Calculated properties

[HSE06+BSE] BaAgPTe4 (space group I-4): Eb^exc of the direct-exciton ground state = 0.261 eV
[r2SCAN] 4H-SiC (space group P63mc): conduction-band effective mass = 0.35 m_0; vs lab value: electron mass = 0.36 m_e (4H, 300 K)
[r2SCAN] MnRu4Sn3 (space group I4/mmm): net magnetic moment μ = 0.0 Bohr magnetons per atom
[r2SCAN] CaSiP2O8 (space group C2/c): volume per atom = 11 A^3/atom
[PET-OMat-S (machine-learned potential)] Ti2HfC (space group P63/mmc): ΔEf = -0.5 eV atom⁻¹
[r2SCAN-L] Co2Al2Sn (space group P-3m1), with the lattice vectors of Co2Al2Ge: theoretical bandgap = 0.0 eV
[rev-vdW-DF2] Bi2OS2 (space group P4/nmm): conduction-band effective mass = 0.22 m_0
[SevenNet-l3i5 (machine-learned potential)] CsNbO3 (space group P4mm): lowest ω_opt(Γ) (< 0 if imaginary) = 74.79 cm-1
[r2SCAN] InAl3SbAs3 (space group P1): volume per atom = 26 A^3/atom
[GW (G₀W₀@PBEsol)] Mg2PbZnTe4 (space group Pm), uniaxial strain ε = +0.5% along [100]: theoretical bandgap = 1.2 eV
[PBEsol] Ta2Cr3C2N3 (space group P3m1), with the lattice vectors of Ta2Mo3C2N3: mean density of states in a window of roughly ±0.2 eV centred on EF = 0.315 states/eV per atom
[HSE06] TaNiGa (space group F-43m): theoretical direct band gap = 0.483 eV
[r2SCAN] Pb4CdS2Se3 (space group R3m), under 8 GPa pressure: volume per atom = 24 A^3/atom
[PBEsol] CsIn2P (space group I41/amd): mean density of states in a window of roughly ±0.2 eV centred on EF = 0.689 states/eV per atom
[PBEsol+U] AgSmS2 (space group R-3m): net magnetic moment μ = 1.3 Bohr magnetons per atom
[PET-MAD-S 1.6 (machine-learned potential)] AuVS2 (space group R-3m), under 10 GPa pressure: volume per atom = 16 A^3/atom; vs lab value: AuVS2 (P63/mmc) at ambient pressure: volume = 16.49 Å³/atom (diffraction)